First-principles data

Within r2SCAN, tetragonal CaCu2SiAs in I4mm, tetragonal (keeping the CaPd2SiAs lattice) is found to have a calculated band gap of 0.00 eV.
Within r2SCAN, Ti2AgPdGa2 in P-6m2 is found to have a density of 7.938 g/cm³, a mean distance to the nearest neighbour of 2.603 Å, a lattice constant a of 4.416 Å, a lattice constant c of 5.568 Å and a mean distance from the Ag site to its 11 nearest neighbours of 2.796 Å.
orthorhombic GaS (gallium(II) sulfide) in Pnnm, orthorhombic was studied in PBEsol, where its static permittivity equals 11.3. In experiments on GaS (P63/mmc), the static permittivity is 8.63 (average over crystal directions).
Within r2SCAN+D3(BJ)-ATM, KIrTe2 in P-3m1 is found to have a lowest optical phonon at the zone centre (negative if imaginary) of 97.77 cm⁻¹, a mean electronic relative permittivity of 10.62 and a long-wavelength refractive index (mean over directions) of 3.259.